According to HSE06, Au4MnCu (space group P2/m) has a theoretical band gap of 0.0 eV. At the DSH level, Ag3As11 (space group Cm) (-1% biaxial strain in the (001) plane) shows a theoretical band gap of 0.9 eV. At the HISS level, Y6Zn3AlGa2 (space group Immm) shows a theoretical band gap of 0.0 eV. At the DD-r2SCANH+SOC level, post-perovskite magnesium metagermanate (space group Cmcm) shows a theoretical band gap of 6.2 eV. When MgGeO3 (Pbca) is measured, the optical gap is 5.68 eV (polycrystal, 295 K, diffuse reflectance). At the HSE06 level, PbGe3Si (space group Imm2) (+3% uniaxial strain along [010]) shows a theoretical band gap of 0.0 eV. At the PBEsol level, ordered Ge0.125Si0.875C (space group F-43m) shows a theoretical band gap of 1.3 eV. According to HISS, Nb5Mo3 (space group P4/mmm) (+2% biaxial strain in the (100) plane, other dimensions held) has a theoretical band gap of 0.0 eV. At the HSE06 level, ordered Mg0.8Zn0.2S (space group R3m) shows a theoretical band gap of 3.9 eV.